The (010) surface of alpha-V$_2$O$_5$ (17.5 Å thick layer) was studied in DFT (PBEsol), where its ionization energy equals 6.66 eV. The (11-20) surface of ZnSiN2 (space group P3m1) (4.6 Å film) was studied in PBEsol+D3(BJ), where its ionization energy equals 5.61 eV. The (111) surface of cubic diamond (C) (H-capped slab of thickness 14.4 Å) was studied in r2SCAN meta-GGA, where its ionization energy equals 3.54 eV. Within PBE+D3(BJ), a freestanding sheet of ordered In$_{0.5}$Ga$_{0.5}$Se$_{0.5}$Te$_{0.5}$ (space group P3m1) (3-layer stack) (remark: doubtful) is found to have an ionization energy of 5.32 eV. Within DFT-LDA, the (110) surface of β-cristobalite SiO$_2$ (space group I$\bar{4}$2d) (10.6 Å thick layer) is found to have an ionization energy of 8.37 eV. In experiments on SiO2 (amorphous), the ionisation energy is 9.4 eV. Within DFT-LDA, a freestanding sheet of PbZnSeTe (space group R3m) (4-layer stack) (remark: doubtful) is found to have an ionization energy of 5.18 eV. Within r2SCAN meta-GGA, the (010) surface of Ta$_2$O$_5$ (tantalum oxide) (space group Cmmm) (19.7 Å thick layer) is found to have an ionization energy of 5.90 eV. Within HSE06@PBE, the (100) surface of MgHgZnTe$_3$ (magnesium mercury zinc telluride) (space group Imm2) (6.7 Å thick layer) is found to have an ionization energy of 5.58 eV. Within DFT-LDA, a freestanding sheet of rhombohedral MoS$_2$ (3-layer stack) (remark: doubtful) is found to have an ionization energy of 5.54 eV. When MoS2 (2H monolayer, P63/mmc) is measured, the ionisation energy is 6.02 eV (monolayer, UPS). A 2D sheet of Ti<sub>2</sub>N<sub>2</sub>ClBr (space group Pmm2) (1 ML) was studied in DFT-LDA (remark: doubtful), where its ionization energy equals 6.37 eV. Within HSE06@PBE, the (11$\bar{2}$0) surface of K$_2$PtC$_2$ (potassium platinum carbide) (space group P$\bar{3}$m1) (5.1 Å thick layer) is found to have an ionization energy of 2.04 eV. The (11$\bar{2}$0) surface of ordered LiCl$_{0.5}$Br$_{0.5}$ (space group P3m1) (4.0 Å thick layer) was studied in DFT (PBE), where its ionization energy equals 7.46 eV. Within r2SCAN meta-GGA, the (100) surface of cubic GeTe (6.0 Å thick layer) (remark: doubtful: the cells may differ in a second way, such as a distortion that only some of them made, so their differences needn't come from the stated change) is found to have an ionization energy of 3.98 eV. A neutral Te vacancy (next to 3 Ge and 3 Sc) in a sheet of GeBiScTe4 (28-atom cell) was studied in HSE06 hybrid DFT (remark: doubtful), where its ionization energy equals 5.62 eV. Within DFT (PBE), the (0001) surface of SrCd$_2$As$_2$ (strontium cadmium arsenide) (space group P$\bar{3}$m1) (22.0 Å thick layer) is found to have an ionization energy of 4.17 eV. The (100) surface of NaZnSb (sodium zinc antimonide) (space group P4/nmm) (8.8 Å thick layer) was studied in DFT (PBEsol), where its ionization energy equals 3.41 eV. The (100) surface of InGaAlN$_3$ (indium gallium aluminum nitride) (space group P2$_1$) (9.8 Å thick layer) was studied in r2SCAN+D3(BJ), where its ionization energy equals 5.62 eV. A film with its surfaces parallel to the (100) planes of Li$_2$VAlO$_4$ (lithium vanadium aluminum oxide) (around 10 Å in thickness, indices relative to the ordered structure's axes) was studied in DFT (PBEsol), where its ionization energy equals 2.50 eV. A sheet of CrGaS2Br2 (space group Pmm2) (2 layers) was studied in DFT-LDA, where its ionization energy equals 5.97 eV. Within DFT (PBEsol), the (10$\bar{1}$0) surface of ordered Si$_{0.5}$Ge$_{0.5}$ (space group P6$_3$mc) (H-capped slab of thickness 10.2 Å) is found to have an ionization energy of 4.40 eV. Within RPBE, the (11-20) surface of Sn2GeSi (space group R3m) (4.3 Å film, hydrogen-capped) is found to have an ionization energy of 4.82 eV. The (11$\bar{2}$0) surface of NaBiS$_2$ (sodium bismuth sulfide) (space group R$\bar{3}$m) (8.0 Å thick layer) was studied in DFT (PBE), where its ionization energy equals 4.74 eV. Within DFT (PBEsol), the (100) surface of Al5P2As3 (space group I-4m2) (5.9 Å film) is found to have an ionization energy of 5.44 eV. Within DFT (PBE), the (010) surface of SnGeTe2 (space group Cm) (6.4 Å film) is found to have an ionization energy of 4.54 eV. The (100) surface of LiInO$_2$ (lithium indium oxide) (space group I4$_1$/amd) (8.7 Å thick layer) was studied in r2SCAN meta-GGA, where its ionization energy equals 5.67 eV. The (11$\bar{2}$0) surface of ordered InP$_{0.5}$As$_{0.5}$ (space group R3m) (8.5 Å thick layer) was studied in PBE+D3(BJ), where its ionization energy equals 5.00 eV. Within DFT (PBE), a (11-20) film of KCaCO3F (about 8 Å thick, with Se for the outermost O) is found to have an ionization energy of 4.76 eV. The (11$\bar{2}$0) surface of wurtzite HgSe (8.7 Å thick layer) was studied in DFT-LDA, where its ionization energy equals 5.52 eV. As measured, HgSe (F-43m) has an ionisation energy of 5.8 eV (photoelectric threshold). Within revPBE+D3, a sheet of ZnGeBr6 (space group R3) (2 layers) (remark: doubtful: the reference from which the result counts may be unsound) is found to have an ionization energy of 6.90 eV. The (11$\bar{2}$0) surface of CuPt-ordered In$_{0.5}$Ga$_{0.5}$As (6.2 Å thick layer) was studied in r2SCAN meta-GGA, where its ionization energy equals 5.16 eV. Within PBE+D3(BJ), the (11$\bar{2}$0) surface of Sn$_2$CGe (space group R3m) (7.8 Å thick layer) is found to have an ionization energy of 4.22 eV. The (110) surface of YScInN$_3$ (yttrium scandium indium nitride) (space group I4mm) (7.1 Å thick layer) was studied in DFT (PBEsol), where its ionization energy equals 3.82 eV.